Within revTPSS, helvine (Be3Mn4Si3O12S) is found to have a local spin moment on Mn of 3.97 μB.

YAH (yttrium monoaluminate) was studied in r2SCANh, where its computed energy band gap equals 5.3 eV.

Experiment gives CaMoO4 (I41/a) a bulk modulus of 82 GPa (high-pressure X-ray diffraction). scheelite-type calcium molybdenum oxide was studied in PET-MAD, Reuss's bound at 300 K, on a structure that the potential relaxed and DFT didn't, where its bulk elastic modulus equals 80 GPa.

Within revPBE+D3, kesterite Cu2ZnGeS4 (I-4) is found to have a volume per atom of 18 Å³/atom.

Within vdW-DF-cx, Tl2CeP2S7 (P2_1/c, No. 14) is found to have a ΔEf of -0.8 eV/atom.

Measurements on Na2B4O7 (P-1) find a formation enthalpy of -777.7 kcal/mol, or -2.594 eV/atom (298 K, crystalline). Within r2SCAN0, alpha-Na2B4O7 (P-1) is found to have a ΔEf of -2.6 eV/atom.

As measured, Cr2(SO4)3 (R-3) has a formation enthalpy of -695.7 kcal/mol (298 K). Within r2SCAN+D4, chromium(III) sulphate (Cr2(SO4)3) (R-3, No. 148) is found to have a ΔEf of -1.8 eV/atom.

Within revPBE, Pb3Bi(PO4)3 (Cc, No. 9) is found to have a lattice parameter a of 10.735 Å, a unit-cell parameter b of 15.156 Å, a c-axis length of 9.277 Å and an angle between the a and c axes of 125.30 deg.

Experiment gives CuGaSe2 (I-42d) a volume of 21.76 Å³/atom (293 K, diffraction). Within BLYP, chalcopyrite CuGaSe2 (I-42d) is found to have a volume per atom of 24 Å³/atom.

As measured, FeTiO3 (R-3) has a = 5.093, c = 14.055 Å (ilmenite, 298 K, X-ray diffraction). ilmenite (iron titanium trioxide) was studied in RPBE, where its lattice parameter a equals 5.122 Å and its c-axis length equals 14.374 Å.

delafossite CuFeO2 (R-3m) was studied in r2SCAN+D3 (remark: with HSE06's ε∞), where its highest zone-center phonon frequency with LO-TO splitting equals 714 1/cm.

Measurements on Li2TiGeO5 (P4/nmm) find a = 6.611, c = 4.437 Å (X-ray powder diffraction). Li2TiGeO5 (P4/nmm) was studied in RPBE, where its lattice parameter a equals 6.696 Å and its c-axis length equals 4.661 Å.